Formula; Symmetry; System; Theory; Result; observed
tetragonal Sc2BC2; I4/mmm, #139; -; GGA-PBEsol; "cell parameter a 3.297 angstrom; lattice parameter c 10.60 angstrom; ρ 3.594 g/cm³; ⟨dNN⟩ 1.775 angstrom"; a = 3.326, c = 10.674 Å (diffraction)
NiAs-type SnCu; -; at 2 GPa; GGA-PBEsol; "cell parameter a 4.094 angstrom; lattice parameter c 4.940 angstrom; ρ 8.443 g/cm³; ⟨dNN⟩ 2.568 angstrom; d_min(Sn–first shell) 2.667 angstrom; distance from Sn to its farthest first-shell neighbor 2.667 angstrom"; SnCu (NiAs type, P63/mmc) at ambient pressure: a = 4.198, c = 5.096 Å